First-principles data

At the GW (G₀W₀@PBE) level, h-magnesium oxide shows a computed smallest direct gap of 5.795 eV. When MgO (magnesia, Fm-3m) is measured, the band gap is 7.8 eV.
According to DFT-r2SCAN, scandium tantalate (ScTaO4) (I-4m2) (+3% uniaxial strain along [100]) has a hole mass (harmonic mean over directions) of 1.947 m_e, an energy relative to the unstrained cell of 11.22 meV/atom and a uniaxial stress, positive in tension of 9.130 GPa.
At the DFT-PBEsol level, lanthanum hexaboride (LaB6) (Pm-3m) (at 2 GPa) shows a volume of 10.0 Å³ per atom. In the lab, LaB6 (Pm-3m) at ambient pressure shows a volume of 10.26 Å³/atom (diffraction).
According to DFT-r2SCAN, cubic double perovskite Sr2MnMoO6 has a density of 5.629 g/cm³, a mean distance to the nearest neighbour of 2.114 Å, a lattice constant a of 7.927 Å and a mean distance from the Mn site to its 6 nearest neighbours of 2.034 Å. Experiment gives it a density of 5.516 g/cm³ ((NH4)3FeF6 type, X-ray density) and a = 8.006 Å (rock-salt-ordered double perovskite).
According to PET-OMat-S (machine-learned potential), Si3GePd2 (F222) (remark: doubtful: it relaxed to a cell whose proportions differ from the given one's by over 8%) has a formation energy of -0.01 eV per atom.
According to SevenNet-l3i5 (machine-learned potential), GaAlP2 (P-4m2) has a formation energy of -0.54 eV per atom.
According to MACE-MPA-0 (machine-learned potential), Mg3CuO4 (Cm) has a lowest optical phonon at the zone centre (negative if imaginary) of 82.22 cm⁻¹.
According to PBE+D3(BJ), In3GaSe4 (P3m1) (+2.4% uniaxial strain along [1-100]) has an energy relative to the unstrained cell of 2.908 meV/atom and a uniaxial stress, positive in tension of 1.374 GPa.
According to PET-MAD-S 1.6 (machine-learned potential), Cs5RbCl6 (P2/m) has a formation energy of -2.25 eV per atom.
According to PET-OMAD-S (machine-learned potential), Al3P3N8 (R-3m) has a volume of 8.3 Å³ per atom.
At the PET-OMat-S (machine-learned potential) level, Cr2Si (P-3m1) shows a formation energy of -0.16 eV per atom.
According to DFT-PBEsol, Hf3Ge3N8 (R3) has an electron effective mass of 1.06 electron masses.